Calculated properties

Q: What does r²SCAN give for CaLa2Zn [P4mm]?
A: The resistivity times mean free path, ρλ (in the basal plane) is 12.69 10⁻¹⁶ Ω m² and the resistivity times mean free path, ρλ (along c) is 19.03 10⁻¹⁶ Ω m².

Measurements on Al2ZnSe4 (I-4) find a volume of 23.58 Å³/atom (diffraction).
Q: What does DFT-LDA give for defect chalcopyrite Al₂ZnSe₄?
A: The volume is 23.1 Å³ per atom.